Simulation summary

| Crystal | Space group | System | experimental value | Theory | Remark | Result |
|---|---|---|---|---|---|---|
| trigonal CdSnMoO6 (11-20) | P312 | 8.0 Å film | - | HSE06@PBE | - | calculated minimum vertical band gap 3.501 eV |
| hexagonal MoAs (molybdenum monoarsenide) | P63/mmc | (11-20) surface, 5.0 Å film | - | GGA-PBEsol | - | work function Φ 4.44 eV |
| rhombohedral WMoC (11-20) | R3m | 4.5 Å film | - | optB88-vdW | doubtful: it includes the strain energy of another functional's geometry | E_surf 3.41 J m-2 |
| orthorhombic ordered Mo0.75W0.25Si2 (010) | Immm | 11.8 Å film | - | GGA-PBE | - | density of states within about 0.2 eV of the Fermi energy 0.399 states/eV per atom |
| HfPtSSe3 | Pm | sheet, 1 layer | - | PBE+D3(BJ) | - | mean NN distance 2.498 angstrom; out-of-plane distance between the outermost atoms 3.294 angstrom; a 3.670 angstrom; lattice parameter b 6.050 angstrom |
| monoclinic ordered YAlGe0.5Si0.5 | C2/m | arsenic-for-germanium substitution (AsGe), 25% As | - | rev-vdW-DF2 | - | density of states within about 0.4 eV of the Fermi energy 0.303 states/eV per atom |
| rhombohedral Cd3Hg2Zn2Te7 | R3m | antimony-for-tellurium substitution (SbTe) (site 3 of 7), 14.3% Sb | - | GGA-PBE | doubtful | net spin magnetisation per cell 0.092 Bohr magnetons; maximum atom-resolved spin moment 0.029 Bohr magnetons |
| wurtzite mercury(II) sulfide | - | - | HgS (P3121): formation enthalpy -58.2 kJ/mol (298 K, red form) | GGA-PBE | doubtful: it includes the strain energy of another functional's geometry | E_form -0.17 eV/atom |
| hexagonal NbSe2 (niobium(IV) selenide) | P63/mmc | - | - | PET-OMat-S (machine-learned potential) | doubtful: it includes the strain energy of another functional's geometry | E_form -0.82 eV/atom |
| InGa7Se7S | P3m1 | - | - | PBE+D3(BJ) | - | a 3.788 angstrom; lattice constant c 32.02 angstrom |
| tetragonal ordered Hf0.5Zr0.5N | P4/nmm | carbon-for-nitrogen substitution (CN) (next to 5 Hf and 1 Zr), 1 in 16 | - | GGA-PBEsol | - | density of states within about 0.4 eV of the Fermi energy 0.296 states/eV per atom |
| HfTe2 | P-3m1 | sheet, 2 layers | - | DFT-LDA | - | work function Φ 5.00 eV |
| ordered In0.5Ga0.5N | - | (11-20) thin film, about 8 Å thick (on the ordered crystal's own axes) | - | GGA-PBEsol | - | ionization potential (IP) 5.27 eV |
| CuAu-ordered Ga2SbAs | P-4m2 | In substituting for Ga, 1 in 16 | - | r²SCAN | - | substitutional energy 0.16 eV |
| rhombohedral ordered Cd0.4Zn0.6S0.8Se0.2 (11-20) | R3m | 5.9 Å film | - | r²SCAN | doubtful: it includes the strain energy of another functional's geometry | E_surf 0.47 J m-2 |
| orthorhombic ordered Sn0.5Si0.5O2 (100) | Pmn21 | 8.9 Å film | - | r²SCAN | - | ionization potential (IP) 6.68 eV |
| rhombohedral Li4NCl (11-20) | R-3m | 5.4 Å film | - | DFT-LDA | doubtful: it includes the strain energy of another functional's geometry | E_surf 0.65 J m-2 |
| GeSi7 | Amm2 | In substituting for Ge, 1 in 4 | - | GFN1-xTB (tight binding) | - | calculated HOMO-LUMO energy gap ΔEHL 0.000 eV |
| trigonal ordered In0.5Al0.5N (11-20) | P3m1 | 9.9 Å film | In0.5Al0.5N (alloy, wurtzite, P63mc): optical gap 2.56 eV (film, sputtered on sapphire, degenerate n-type 10^20-10^21 cm-3, Burstein-Moss shifted) | HSE06@PBE | - | calculated minimum vertical band gap 2.067 eV |
| monoclinic ordered TiMo0.5W0.5Ge2Si2 | C2 | - | - | GGA-PBEsol | - | E_form -0.41 eV/atom |
| B1 barium monotelluride | - | neutral carbon interstitial (C_i), 32-atom cell | - | HSE | - | calculated widest gap in the density of states around EF 1.853 eV; calculated HOMO-LUMO energy gap ΔEHL 1.853 eV; net spin magnetisation per cell 2 Bohr magnetons; maximum atom-resolved spin moment 0.722 Bohr magnetons |
| trigonal InAlNSb (11-20) | P3m1 | 7.8 Å film | - | GGA-PBE | doubtful: it includes the strain energy of another functional's geometry | E_surf 0.17 J m-2 |
| monoclinic Ga2AlSb3 | Pm | neutral missing antimony atom (VSb) (site 4 of 6), 24-atom cell, from the pure elements | - | rSCAN | doubtful: it includes the strain energy of another functional's geometry | formation energy 3.25 eV |
| demicheleite-(I) (bismuth thioiodide) | - | (010) surface, 6.3 Å film | bulk BiSI (Pnma): smallest direct gap 1.63 eV (room-temperature photoluminescence peak) | BLYP | - | calculated minimum vertical band gap 1.482 eV |